DFT results

Within DFT (PBEsol), Pd1 Pt1 S1 Te1 [No. 25] is found to have a lattice parameter along the a axis of 3.695 Å, a unit-cell edge length b of 3.705 Å and a unit-cell edge length c of 6.447 Å. Within r2SCAN+SOC, Si<sub>As</sub> (site 2 of 3) in Al1 As3 Ga5 P3 [No. 6] (substituted fraction x = 1/6) (remark: doubtful: it includes the strain energy of another functional's geometry) is found to have a substitution energy of 1.92 eV. Within HSEsol, an atomically thin sheet of tetradymite-type Sb<sub>2</sub>SeTe<sub>2</sub> [No. 166] (2-layer slab) is found to have an IP of 5.02 eV. The (100) surface of Y2Si3N4O3 [P-421m] (11.5 Å film) was studied in HSE06@PBE, where its calculated energy gap equals 2.87 eV. Within DFT (PBEsol), Fe<sub>Cr</sub> in Cr1 Mo2 N4 Nb1 [No. 187] (substituted fraction x = 1/4) (remark: doubtful: the run may have ended in a false, metastable or unconverged electronic or spin state) is found to have a substitution energy of 2.18 eV. ordered Ga<sub>0.5</sub>Al<sub>0.5</sub>As [No. 26] was studied in MACE-MPA-0 (machine-learned potential), where its E<sub>f</sub> equals -0.42 eV atom⁻¹. rutile MoO<sub>2</sub> [No. 136] was studied in r2SCAN+rVV10 (remark: doubtful: it includes the strain energy of another functional's geometry), where its E<sub>f</sub> equals -2.13 eV atom⁻¹. Experiment gives it a formation enthalpy of -130 kcal/mol (tetragonal, TiO2 type, 298 K). Within DFT (PBE), TiO2 [Pnma] is found to have a lattice parameter along the a axis of 5.982 Å, a unit-cell edge length b of 3.773 Å, a unit-cell edge length c of 9.064 Å, a D<sub>calc</sub> of 2.593 g/cc, an average nearest-neighbor distance ⟨d<sub>NN</sub>⟩ of 1.843 Å and a minimum nearest-neighbour distance of 1.788 Å. In experiments on TiO2 (phase not stated), the density is 4.3 g/cm³. Within DFT-LDA, the Cr1 Cu1 S2(11-20) surface [No. 160] (5.2 Å thick film) (remark: doubtful: it includes the strain energy of another functional's geometry) is found to have a surface energy per unit area of 0.92 J/m². Bi4Se3SI4 [Pm] was studied in DFT (PBEsol) (remark: doubtful: the cell and its end members may not have kept one structure), where its energy relative to the composition-weighted average of BiSI and BiSeI in their Pnma forms equals 1.532 meV per atom. Within DFT (PBEsol), neutral V<sub>N</sub> in C1 Hf1 N1 Zr1 [No. 123] (32-atom supercell) is found to have an average outward breathing displacement of the defect's nearest neighbours of 0.085 Å and a largest displacement of a host atom of 0.108 Å. the Mg1 O1(001) surface (10.5 Å thick film) was studied in DFT (r2SCAN), where its average nearest-neighbor distance ⟨d<sub>NN</sub>⟩ equals 2.090 Å, its distance between the top and bottom atomic planes of the slab equals 8.434 Å and its minimum nearest-neighbour distance equals 2.079 Å. Within DFT (PBEsol), an atomically thin sheet of Pt1 S2 Se2 Sn1 is found to have an electron affinity χ of 4.74 eV. An atomically thin sheet of S1 Sn1 Te1 was studied in DFT (PBE), where its calculated energy gap equals 0.00 eV. A (110) surface slab of ordered Mg<sub>0.5</sub>Zn<sub>0.5</sub>O (approx. thickness: 8 Å, orientation: {100} (parent cubic basis), substitution: Be for outermost Zn) was studied in DFT (PBEsol), where its IP equals 5.59 eV. A neutral Ta vacancy in TaW2N3 [P-6m2] (24-atom cell) was studied in DFT (PBE), where its average outward breathing displacement of the defect's nearest neighbours equals 0.076 Å and its largest displacement of a host atom equals 0.098 Å. the chalcopyrite AgInTe<sub>2</sub>(110) surface (6.8 Å thick film) was studied in HSE06@PBE, where its IP equals 5.73 eV. In<sub>Ge</sub> in ordered ThSi<sub>0.5</sub>Ge<sub>0.5</sub>O<sub>4</sub> [No. 119] (substituted fraction x = 1/4) was studied in DFT (r2SCAN), where its lattice parameter along the a axis equals 7.225 Å, its unit-cell edge length c equals 6.525 Å, its doped-site bond distance d<sub>avg</sub>, averaged over the 4 nearest neighbours equals 2.011 Å and its change in cell volume per atom equals 1.776 %. Within SCAN, the α-Ti(0001) surface [No. 194] (9.3 Å thick film) is found to have an electronic DOS in a window of about ±0.2 eV centered on the Fermi energy of 1.599 states/eV per atom. Within DFT (PBE), an atomically thin sheet of B1 N1 [No. 42] (1-layer slab) is found to have a calculated energy gap of 4.67 eV. Experiment gives B1 N1 (hexagonal, trilayer, P63/mmc) a band gap of 6.2 eV (few layers, doped, 3 layers, 4.7 K, scanning tunnelling spectroscopy). The (11-20) surface of ilmenite NaBiO3 [R-3] (11.2 Å film) was studied in hybrid DFT (HSE06), where its calculated energy gap equals 2.38 eV. Measurements on bulk NaBiO3 (R-3) find a band gap of 2.6 eV. Within LDA (VWN), a sheet of NiBr2 [R-3m] (3 layers) is found to have a maximum site-projected spin moment of 1.341 μ_B. Within DFT-LDA, the (11-20) surface of Y2ScAlO6 [R-3] (5.5 Å film) is found to have an electron affinity χ of 2.82 eV. Within hybrid DFT (HSE06), the ordered Na<sub>0.5</sub>Li<sub>2.5</sub>P(11-20) surface [No. 156] (4.3 Å thick film) is found to have an IP of 3.19 eV. Within optB88-vdW, Al<sub>Mo</sub> (next to 6 Se) in Mo1 Se1 Te1 [No. 187] (substituted fraction x = 1/8) (remark: doubtful: it includes the strain energy of another functional's geometry) is found to have a substitution energy of 1.92 eV. Within DFT (r2SCAN), In<sub>Cd</sub> in Cd1 Pb1 Ti2 [No. 47] (substituted fraction x = 1/8) (remark: doubtful: it includes the strain energy of another functional's geometry) is found to have a substitution energy of -0.37 eV. Within DFT (PBE), the (010) surface of InBr [Cmcm] (6.0 Å film) is found to have an electron affinity χ of 2.64 eV. Within PET-OMAD-S (machine-learned potential), Au1 Cu1 Sn2 [No. 164] is found to have a Voigt–Reuss–Hill shear modulus of 28.21 GPa, an aggregate Young's modulus Y (VRH) of 76.19 GPa, a C<sub>11</sub> of 111.1 GPa, a C<sub>12</sub> of 72.71 GPa, a C<sub>13</sub> of 62.52 GPa and a C<sub>33</sub> of 151.6 GPa. Nb<sub>Mo</sub> in ordered W<sub>0.5</sub>Mo<sub>0.5</sub>O<sub>3</sub> [No. 99] (substituted fraction x = 1/4) was studied in DFT (r2SCAN), where its calculated largest spacing between adjacent energy levels near the Fermi level equals 0.832 eV and its calculated energy gap between occupied and unoccupied states equals 0.000 eV. Within DFT (PBE), ordered Sn<sub>0.5</sub>Si<sub>0.5</sub>O<sub>2</sub> [No. 5] is found to have an average electron effective mass of 0.67 m₀. Within r2SCAN+D3(BJ)-ATM, neutral V<sub>Zn</sub> (site 1 of 4) in Mg1 S3 Zn2 [No. 8] (36-atom supercell) is found to have a net magnetic moment of the simulation cell (spin only) of 2 μ_B and a maximum site-projected spin moment of 0.313 μ_B. LaCu3Pt2 [P6/mmm] was studied in PET-OMat-S (machine-learned potential), where its K<sub>0</sub> equals 126 GPa.